Calculated properties

| formula | symmetry | case | measured | theory | result |
|---|---|---|---|---|---|
| BaPb2F6 | Immm, no. 71 | - | - | r²SCAN+rVV10 | formation energy -3.13 eV per atom |
| chalcopyrite BeCN2 | - | - | - | HSE06 | volume 6.0 Å³ per atom |
| Pt6AlSn | Fm-3m, no. 225 | - | - | r²SCAN | formation energy -0.54 eV per atom |
| CuBe2AlS4 | I-4 | temperature: 300 | - | r²SCAN | lattice thermal conductivity in its best direction at 300 K by the Boltzmann equation in r2SCAN 15.60 W/(m K); mean lattice thermal conductivity with one isotope of each element at 300 K by the Boltzmann equation in r2SCAN 15.70 W/(m K); share of the heat-carrying phonons' scattering that is by four-phonon collisions at 300 K by the Boltzmann equation in r2SCAN 9.3 %; free path beyond which half of the heat is carried at 300 K by the Boltzmann equation in r2SCAN 296.0 nm; lattice thermal conductivity along a at 300 K by the Boltzmann equation in r2SCAN 15.60 W/(m K); lattice thermal conductivity along b at 300 K by the Boltzmann equation in r2SCAN 15.60 W/(m K) |
| Al2SiO5 | Pnnm, no. 58 | - | - | DD-r²SCANH | excess of the least direct gap over the band gap by DD-r2SCANH 0.00 eV |
| Cd2In3Mo2S4 | P-3m1 | - | - | r²SCAN+rVV10 | formation energy -0.51 eV per atom |
| BaSn | Cmcm, no. 63 | - | - | r²SCAN | shear modulus 18 GPa; Young's modulus 45 GPa |
| MgBe2Al2N4 | P-3m1 | - | - | HSE06 | static dielectric constant 11.8 |
| rhombohedral germanium(II) selenide | - | - | GeSe (Pnma): volume 22.57 Å³/atom (diffraction) | r²SCAN+rVV10 | volume 22.9 Å³ per atom |
| Ni3Be2Si | P-3m1 | (10-11) surface, no spin | - | r²SCAN | work function 4.65 eV |
| MnGeO4 | Pmn21, no. 31 | - | - | r²SCAN | volume 9.3 Å³ per atom |
| Fe2Rh (103) surface | I4/mmm, no. 139 | - | - | r²SCAN | surface energy 2.34 J/m² |